1. In₄AlGaP₄Sb₂ in P1: PET-OMAD-S (machine-learned potential) (remark: without LO-TO splitting) highest zone-center phonon frequency 406 cm⁻¹
2. BaVNiP₂ in I4̄m2, +1.6% biaxial strain in the (110) plane: DFT-r2SCAN (remark: without LO-TO splitting) highest zone-center phonon frequency 403 cm⁻¹
3. Co₂AgGa₂ in P3̄m1: DFT-r2SCAN (remark: without LO-TO splitting) highest zone-center phonon frequency 281 cm⁻¹
4. W₅RuN₆ in P6̄m2: DFT-PBEsol (remark: without LO-TO splitting) highest zone-center phonon frequency 647 cm⁻¹
5. WPtAg in P4/nmm, +2.4% biaxial strain in the (001) plane: DFT-HSE06 (remark: without LO-TO splitting) highest zone-center phonon frequency 218 cm⁻¹
6. Ga3Al5Sb8 in R3m: DFT-PBEsol (remark: without LO-TO splitting) highest zone-center phonon frequency 325 cm⁻¹
7. CaMg₂Ni₂ in I4/mmm: DFT-HSE06 (remark: without LO-TO splitting) highest zone-center phonon frequency 309 cm⁻¹
8. RbYIn₂Br₆ in R3, on the lattice of RbYIn2Cl6: DFT-r2SCAN (remark: without LO-TO splitting) highest zone-center phonon frequency 197 cm⁻¹
9. YZrTe in P4/nmm: DFT-PBEsol (remark: without LO-TO splitting) highest zone-center phonon frequency 248 cm⁻¹
10. RuPt in P4/mmm, on the lattice of FePt: HISS (remark: without LO-TO splitting) highest zone-center phonon frequency 186 cm⁻¹
11. Cu₂CdTiS₄ in I4̄2m, -0.5% uniaxial strain along [100]: DFT-PBEsol (remark: without LO-TO splitting) highest zone-center phonon frequency 413 cm⁻¹
12. BaPdSiGe₂ in I4mm, +1% biaxial strain in the (100) plane: MACE-MPA-0 (machine-learned potential) (remark: without LO-TO splitting) highest zone-center phonon frequency 249 cm⁻¹
13. MgYAu₂Cd₂ in P3̄m1: PET-OMAD-S (machine-learned potential) (remark: without LO-TO splitting) highest zone-center phonon frequency 235 cm⁻¹
14. Ga₄NP₂As in Pmm2: DFT-HSE06 (remark: without LO-TO splitting) highest zone-center phonon frequency 479 cm⁻¹
15. Li₂CdSiSe₄ in I4̄: PET-OMat-S (machine-learned potential) (remark: without LO-TO splitting) highest zone-center phonon frequency 396 cm⁻¹
16. ScAu₅ in P4/mmm: PET-OMAD-S (machine-learned potential) (remark: without LO-TO splitting) highest zone-center phonon frequency 233 cm⁻¹
17. Ga₄NAs₂P in P3m1: DFT-r2SCAN (remark: without LO-TO splitting) highest zone-center phonon frequency 592 cm⁻¹
18. Cu₂SnTe₃ in Imm2, +1% biaxial strain in the (010) plane: DFT-r2SCAN (remark: without LO-TO splitting) highest zone-center phonon frequency 183 cm⁻¹
19. Al₂BP₂As in P3m1, -0.5% biaxial strain in the (10-10) plane: DFT-PBEsol (remark: without LO-TO splitting) highest zone-center phonon frequency 701 cm⁻¹
20. Cu₂CdGeS₄ in I4̄2m: DFT-r2SCAN (remark: without LO-TO splitting) highest zone-center phonon frequency 374 cm⁻¹ [experiment: Cu2CdGeS4 (Pmn21): highest zone-centre phonon = 388 cm⁻¹ (powder, 295 K, micro-Raman)]
21. PbO₂ in C2/m: DFT-PBEsol (remark: without LO-TO splitting) highest zone-center phonon frequency 608 cm⁻¹ [experiment: PbO2 (P42/mnm): highest zone-centre phonon = 653 cm⁻¹ (Raman)]
22. InAlSe₃ in Cc: PET-MAD-S 1.6 (machine-learned potential) (remark: without LO-TO splitting) highest zone-center phonon frequency 404 cm⁻¹
23. ordered In₀.₅Al₀.₅P in I4̄2d, +3% biaxial strain in the (001) plane, other dimensions held: rVV10 (remark: without LO-TO splitting) highest zone-center phonon frequency 385 cm⁻¹
24. SrRuIrSi₂ in I4̄m2: DFT-PBEsol (remark: without LO-TO splitting) highest zone-center phonon frequency 385 cm⁻¹